First-principles data

Compound, Symmetry, System, Method, Remark, Result, measured
tetragonal BaFe2HfO6, P4/mmm, -, PET-OMat-S (machine-learned potential), -, volume 12.0 Å³ per atom, -
NbZrTi2O8, Imm2, -, LAK, doubtful: it includes the strain energy of another functional's geometry, formation energy -3.36 eV per atom, -
monoclinic AuAg9InGe, Pm, -, PBEsol, -, density of states within about 0.4 eV of the Fermi level 0.299 states/eV per atom, -
InGa3O6, Cm, +0.5% biaxial strain in the (010) plane, PBEsol, -, longest distance from Ga to its first shell of neighbours 2.166 Å; strain normal to the (010) plane -0.189 %, -
CuAu-ordered InGaP2, P-4m2, -, PET-MAD-S 1.6 (machine-learned potential), -, volume 22.9 Å³ per atom, -
Ga4NAs3, P3m1, -, PBE, -, density of states within about 0.2 eV of the Fermi level 0.088 states/eV per atom, -
Cs2TlVF6, Fm-3m, -, LDA, -, net magnetic moment 0.20 μB per atom, -
monoclinic Pb2OF2, C2/m, -, LDA, -, mean electron effective mass 0.71 electron masses, -
monoclinic Pt2NiCd, C2/m, -, rSCAN, -, computed band gap 0.00 eV, -
rhombohedral Sc2PtPdBi2, R3m, -, SevenNet-0 (machine-learned potential), -, elastic constant C44 17.09 GPa; Poisson's ratio (Hill average) 0.407; longitudinal speed of sound in a polycrystal 3.486 km/s; transverse speed of sound in a polycrystal 1.378 km/s; elastic Debye temperature 163.1 K, -
W2MoS3Se3, -, sheet, PBEsol, doubtful, electron affinity 3.62 eV, -
spinel CdCr2O4, Fd-3m, -, rSCAN, -, computed band gap 2.07 eV, -
trigonal Cd3MgZn2O6, P31m, -, PBEsol, -, formation energy -1.40 eV per atom, -
Sr2NiReO6, Fm-3m, -, PBE, doubtful, density of states within about 0.2 eV of the Fermi level 0.851 states/eV per atom; spin polarisation near the Fermi level 32.50 %; largest spin moment on one atom 0.352 μB, -
tetragonal Ba2BiNbO6, P4/mmm, -, SevenNet-0 (machine-learned potential), -, elastic constant C44 33.71 GPa, -
monoclinic NbSi7C8, Cm, -, SevenNet-0 (machine-learned potential), without LO-TO splitting, highest zone-center phonon frequency 833 cm⁻¹, -
tetragonal WGeSi, I4mm, +2% biaxial strain in the (001) plane, PBE, -, strain normal to the (001) plane -0.775 %, -
rhombohedral AgTaO3, R-3c, +0.75% uniaxial strain along [0001], revTPSS, -, computed smallest direct gap 1.872 eV, -
tetragonal TaVO5, I4mm, -, LDA, doubtful: the gap is so narrow that the bands may be crossed or inverted, computed smallest direct gap 0.093 eV, -
orthorhombic Ti2MoNbRu4, Pmmm, "-3.6% biaxial strain in the (100) plane, other dimensions held", PBE, -, computed band gap 0.00 eV, -
L12 Ni3Fe, -, -, PBEsol, -, computed band gap 0.00 eV, -
orthorhombic Sn2S3Se, Pmc21, +1.2% uniaxial strain along [010], SevenNet-l3i5+D3(BJ) (machine-learned potential), -, "energy relative to the unstrained cell 0.943 meV/atom; uniaxial stress, positive in tension 1.030 GPa", -
hexagonal WMoSe2Te2, P-6m2, -, r2SCAN+rVV10, doubtful: it includes the strain energy of another functional's geometry, formation energy -0.37 eV per atom, -
monoclinic Na2GeO2, C2/c, -, MACE-MPA-0 (machine-learned potential), -, lowest optical phonon at the zone centre (negative if imaginary) -109.6 cm⁻¹, -
triclinic SnGe2Te2Se, P1, -, HSE06@PBE, -, computed smallest direct gap 0.557 eV, -
Al4Sb3As, P-43m, -, PBEsol, -, computed smallest direct gap 0.869 eV, -
AlNbO4, P-4m2, on the lattice of ScNbO4, PBE, -, computed smallest direct gap 1.768 eV, -
trigonal TiSi3O8, P3, -, rigid-ion Morse (force field), -, volume 17.9 Å³ per atom, -
tetragonal SrPbGe2O6, P4/mmm, -, SevenNet-0 (machine-learned potential), -, volume 11.7 Å³ per atom, -
orthorhombic WVSi4, Cmmm, -, PET-OMAD-S (machine-learned potential), -, lowest optical phonon at the zone centre (negative if imaginary) 192.4 cm⁻¹, -
In4PAs3, Cmm2, -, r2SCAN+D3(BJ)-ATM, -, hole mass (harmonic mean over directions) 0.069 m_e, -
Cs2NaYCl6, Fm-3m, -, WC, -, volume 29.5 Å³ per atom, volume = 30.97 Å³/atom (diffraction)